cubic double perovskite strontium nickel molybdate was studied in GGA-PBEsol, where its atomic volume equals 12 Å³/atom. In experiments on Sr2NiMoO6 (I4/m), the volume is 12.16 Å³/atom (diffraction).
Within PET-OMAD-S (machine-learned potential), RbCuO in No. 139 is found to have an atomic volume of 21 Å³/atom. When it is measured, the volume is 22.04 Å³/atom (diffraction).